First-principles data

According to PET-OMAD-S (machine-learned potential), PbGe7 [P3m1] has a volume of 24.9 Å³/atom.

According to PBEsol, hexagonal BaAuAs [P6₃/mmc, no. 194] has a volume of 26.8 Å³/atom.

At the CHGNet 0.3.0+D3(BJ) (machine-learned potential) level, cubic KRbMn₂F₆ [Fm3̄m, no. 225] (+1.5% (001) biaxial strain) shows a volume of 15.7 Å³/atom.

According to rigid-ion Morse (force field), orthorhombic SnO₂ [Pbca, no. 61] has a volume of 12.4 Å³/atom. Measurements on SnO2 (P42/mnm) find a volume of 11.97 Å³/atom (diffraction).

At the LDA level, Mg3SSe2 [Imm2] shows a volume of 24.7 Å³/atom.

At the LDA level, Ge2SSe [P4/mmm] shows a volume of 19.9 Å³/atom.

According to r2SCAN+rVV10, trigonal Mo₂S₃Te [P3m1, no. 156] has a volume of 19.7 Å³/atom.

At the PBE level, beta-MnO2 [P42/mnm] shows a volume of 9.4 Å³/atom. When it is measured, the volume is 9.21 Å³/atom (diffraction).

At the PBEsol level, BaCoFeAs2 [I-4m2] (+2% biaxial strain in the (001) plane) shows a volume of 19.3 Å³/atom.

According to PET-OMat-S (machine-learned potential), tetragonal KScTi₂O₆ [P4/mmm, no. 123] has a volume of 11.6 Å³/atom.

According to r2SCAN, rhombohedral Zr₄WC₅ [R3̄m, no. 166] (+2% (0001) biaxial strain) has a volume of 12.8 Å³/atom.

At the RPBE level, CaPdBr6 [R-3] shows a volume of 31.0 Å³/atom.

At the PBEsol level, CoNiSi2 [Pmc21] shows a volume of 11.6 Å³/atom.

According to PBE+U, hexagonal Sr₃PbV₂O₉ [P6̄2c, no. 190] has a volume of 15.0 Å³/atom.

According to PBEsol, trigonal Mg₂STe [P3m1, no. 156] (-1% (112̄0) biaxial strain) has a volume of 27.2 Å³/atom.

At the PBE level, La2SnO4 [I4/mmm] shows a volume of 17.2 Å³/atom.